Simulation summary

Compound  Symmetry  System  Method  Result  observed
monoclinic Ti2GeSi3 (100)  C2, no. 5  4.2 Å film  PBE  specific surface energy 1.45 J/m^2  -
2H-MoTe2  P63/mmc  sheet, 1 layer  rev-vdW-DF2  conduction band minimum below the vacuum level 4.00 eV  MoTe2 (P63/mmc): electron affinity 4.14 eV (film, 5.6 nm, UPS valence edge combined with the Tauc gap)
monoclinic W3MoGeSi7  Pm, no. 6  -  rev-vdW-DF2  mean density of states in a window of roughly ±0.4 eV centred on EF 0.139 states/eV per atom  -
Ni (nickel)  -  (001)-oriented surface, 10.4 Å film  PBEsol  specific surface energy 2.64 J/m^2  Ni (Fm-3m): mean surface energy 2.28 J/m²